r²SCAN gives AuKH2 in Immm, No. 71 a static dielectric constant κ of 11.2.
PET-OMAD-S (machine-learned potential) gives ZnHg2CdS4 in I-42m, No. 121 (remark: without LO-TO splitting) a highest-frequency Γ mode without LO–TO splitting of 297 1/cm.
r²SCAN gives Nb3Al5 in Cmmm a bulk elastic modulus of 144 GPa.
HSE06 gives PtSrO3 in Imma, No. 74 a lattice constant a of 5.491 Å, a b-axis length of 7.863 Å, a c of 5.700 Å, a ρ_calc of 8.927 g/cm^3, a ⟨d_NN⟩ of 2.097 Å and a shortest Pt–neighbor distance in the first coordination shell of 2.024 Å.
PET-OMat-S+D3(BJ) (machine-learned potential) gives In3AlP4 in Amm2 a cell volume per atom of 24.1 Å³/atom.
LDA gives SnCu2Ag in Ama2, No. 40 (remark: doubtful: it includes the strain energy of another functional's geometry) an E_f of 0.05 eV/atom.
LDA gives Ga7AlP8 in R3m (remark: doubtful: it includes the strain energy of another functional's geometry) an E_f of -0.42 eV/atom.
MACE-MPA-0 (machine-learned potential) gives PdRbH3 in P63/mmc, No. 194 a Hill-averaged shear modulus G_H of 13.09 GPa, an aggregate Young's modulus Y (VRH) of 33.85 GPa, a stiffness matrix element C11 of 36.07 GPa, a stiffness matrix element C12 of 14.20 GPa, a stiffness matrix element C13 of 5.46 GPa and a stiffness matrix element C33 of 161.1 GPa.
HSE06 predicts that V2WNbSi4 in Pmm2, No. 25 has a density of states within about 0.2 eV of the Fermi energy of 0.404 states/eV per atom.
GGA-PBEsol predicts that AuAg2Y2Sr in I4mm, No. 107 has a cell volume per atom of 24.2 Å³/atom.
r²SCAN predicts that Ag4Si in Cmmm, No. 65 has a bulk resistivity at room temperature of 12.5 μΩ cm.
HSE06+D3 gives 3R-MoS2 in R3m (+2% uniaxial strain along [1-100]) a cell volume per atom of 17.8 Å³/atom. In experiments on unstrained MoS2 (R3m), the volume is 17.61 Å³/atom (diffraction).
RPA@r2SCAN gives Hf2CN4 in P-3m1, No. 164 an E_f of -1.12 eV/atom.
BLYP gives Cu2TiZrSi4 in P4mm, No. 99 a cell volume per atom of 15.6 Å³/atom.
r²SCAN predicts that Te2SeSO8 in Cm (+2% biaxial strain in the (010) plane) (remark: without LO-TO splitting) has a highest-frequency Γ mode without LO–TO splitting of 967 1/cm.
GGA-PBEsol predicts that LiInO2 in I-42d (remark: without LO-TO splitting) has a highest-frequency Γ mode without LO–TO splitting of 593 1/cm.